Calculated properties

Ag$_2$CdSnTe$_4$ (I-42m) by r²SCAN (remark: without LO-TO splitting) => highest-frequency Γ mode without LO–TO splitting 182 cm^-1
BaCrNiAs2 (I-4m2), +2.4% biaxial strain in the (100) plane by PBEsol (remark: without LO-TO splitting) => highest-frequency Γ mode without LO–TO splitting 296 cm^-1
TaNi$_6$Ga (P-6m2) by PET-OMat-S (machine-learned potential) (remark: without LO-TO splitting) => highest-frequency Γ mode without LO–TO splitting 274 cm^-1
VCu (P4/mmm) by optB86b-vdW (remark: without LO-TO splitting) => highest-frequency Γ mode without LO–TO splitting 283 cm^-1
InSbGeS$_4$ (R3m) by r²SCAN+rVV10 (remark: without LO-TO splitting) => highest-frequency Γ mode without LO–TO splitting 296 cm^-1
In$_3$Ga$_2$P$_4$Sb (R3m), biaxially strained by +1.6% in the (0001) plane, cell otherwise fixed by N12 (remark: without LO-TO splitting) => highest-frequency Γ mode without LO–TO splitting 354 cm^-1
Cr5Pt (Cmmm) by PET-OMat-S (machine-learned potential) (remark: without LO-TO splitting) => highest-frequency Γ mode without LO–TO splitting 280 cm^-1
Cu$_2$AlBSe$_4$ (I-4), +1.5% strain applied along the [001] axis by PET-MAD-S 1.6 (machine-learned potential) (remark: without LO-TO splitting) => highest-frequency Γ mode without LO–TO splitting 523 cm^-1
Cd2GaBiO6 (R3), on the lattice of Cd2AlBiO6 by HSE06 (remark: without LO-TO splitting) => highest-frequency Γ mode without LO–TO splitting 715 cm^-1
Bi$_3$SbSe$_6$ (R3m) by GFN1-xTB (tight binding) (remark: without LO-TO splitting) => highest-frequency Γ mode without LO–TO splitting 240 cm^-1
LuFCl$_2$ (C2/c) by SevenNet-0 (machine-learned potential) (remark: without LO-TO splitting) => highest-frequency Γ mode without LO–TO splitting 450 cm^-1
alpha-silicon nitride, +4.5% (11-20) biaxial strain by r²SCAN (remark: without LO-TO splitting) => highest-frequency Γ mode without LO–TO splitting 987 cm^-1; vs measured: unstrained Si3N4 (P31c): highest zone-centre phonon = 1034 cm⁻¹ (powder, Raman spectroscopy at room temperature)
eta-AuSn4 (Ccce), +1.6% biaxial strain in the (001) plane by optB88-vdW (remark: without LO-TO splitting) => highest-frequency Γ mode without LO–TO splitting 122 cm^-1
ordered In$_{0.8}$Al$_{0.2}$Sb (Imm2) by PBEsol (remark: without LO-TO splitting) => highest-frequency Γ mode without LO–TO splitting 298 cm^-1
CaSn$_2$ (P-3m1), +3% strain applied along the [11-20] axis by LDA (remark: without LO-TO splitting) => highest-frequency Γ mode without LO–TO splitting 164 cm^-1
ordered Ga$_{0.5}$Al$_{0.5}$As (Pmn2$_1$) by PBEsol (remark: without LO-TO splitting) => highest-frequency Γ mode without LO–TO splitting 353 cm^-1